Simulation summary

Cs2MoI3Br3 in P-3m1, #164 by r2SCAN+rVV10 → computed band gap 0.0 eV
YCuF6 in R-3, #148 by HLE17 → computed band gap 1.7 eV
CF5NS2 in P-1, +2% biaxial strain in the (100) plane by r2SCAN0 → computed band gap 5.7 eV
In2GeS5 in P1, #1 by r2SCAN meta-GGA → computed band gap 2.1 eV
Al4NPAs2 in P3m1, #156 by DFT-LDA → computed band gap 0.0 eV
Ti4Mn3Fe in I4/mmm, I4/mmm order with 42% unlike pairs by GGA-PBEsol → computed band gap 0.0 eV
Al2Sc3Ga2N7 in I4mm, #107 by r2SCAN meta-GGA → computed band gap 0.8 eV
SnPt2S2Se4 in P3m1, #156 by HSE06 hybrid DFT (remark: doubtful) → computed band gap 0.2 eV
LaPdCuCd in R3m, #160, on the lattice of LaPdCuZn by HISS+SOC → computed band gap 0.0 eV
ScSb3Se4TeS in Pm, #6, at 1.5 GPa by r2SCAN+D3(BJ) → computed band gap 0.3 eV
Hf3S2Se2Te2 in P3m1 by TM → computed band gap 0.0 eV
LuAu2 in P6/mmm, #191, +3.6% uniaxial strain along [0001] by GGA-PBEsol → computed band gap 0.0 eV
CrWB4 in P6/mmm, #191 by MS-PBEl → computed band gap 0.0 eV
C16H10ZnN4O2 in P-1, #2, at 1 GPa by DD-RSH-CAM → computed band gap 4.5 eV
Pd4Zn3Ag2 in Immm, #71, on the lattice of Pd4Cd3Ag2 by GGA-PBEsol → computed band gap 0.0 eV
UO2Cl2 in R-3m, #166 by r2SCAN meta-GGA → computed band gap 2.5 eV
SnTiSe2Te2 in P3m1, at 1.5 GPa by HSE06 hybrid DFT → computed band gap 0.0 eV
GaBPAs in R3m, #160, +2.4% biaxial strain in the (0001) plane, other dimensions held by GW (G0W0@r2SCAN) → computed band gap 1.6 eV
β-Zn2V2O7, -4.5% biaxial strain in the (001) plane, other dimensions held by HSEsol → computed band gap 3.6 eV
InGaAlSb3 in Cm, #8, +3% uniaxial strain along [001], other dimensions held by HSE06 hybrid DFT → computed band gap 0.8 eV
zircon (ZrSiO4), +2% biaxial strain in the (110) plane, other dimensions held by GGA-PBEsol → computed band gap 4.5 eV; vs experimental value: unstrained ZrSiO4 (I41/amd): band gap 7.1 eV (estimate from synchrotron-excited luminescence spectra)
Cu2HgSnTe4 in I-42m, #121, +1.5% biaxial strain in the (100) plane by HSE06 hybrid DFT → computed band gap 0.3 eV
CdSiP2 in I-42d, -2.4% uniaxial strain along [110], other dimensions held by r2SCAN meta-GGA → computed band gap 1.6 eV; vs experimental value: unstrained CdSiP2 (I-42d): band gap 2.2 eV
Ba2TlPCl2 in P-6m2, -0.75% uniaxial strain along [1-100] by GW (G0W0@LDA) → computed band gap 1.4 eV
Sn3As2Se6 in P-31m, #162 by GGA-PBEsol → computed band gap 0.0 eV
U4B3C5 in Pmm2, +1.2% uniaxial strain along [100] by r2SCAN meta-GGA → computed band gap 0.0 eV
MnAl2GeO6 in R3, on the lattice of MnAl2SnO6 by HSE06 hybrid DFT → computed band gap 3.6 eV
Hf2VS6 in R-3, #148, +3% biaxial strain in the (0001) plane, other dimensions held by PBEsol+DMFT → computed band gap 0.0 eV
Mn3PtNi2 in Pmma by HSEsol → computed band gap 0.0 eV
Rb2PtC6N6 in P-31m by HSE06 hybrid DFT → computed band gap 7.3 eV
In2Al3N3P2 in R3m, #160, +3% uniaxial strain along [0001] by HSE06 hybrid DFT → computed band gap 0.0 eV
ordered BeS0.5Te0.5 in I-42d, #122 by GW (G0W0@HSE06) → computed band gap 3.5 eV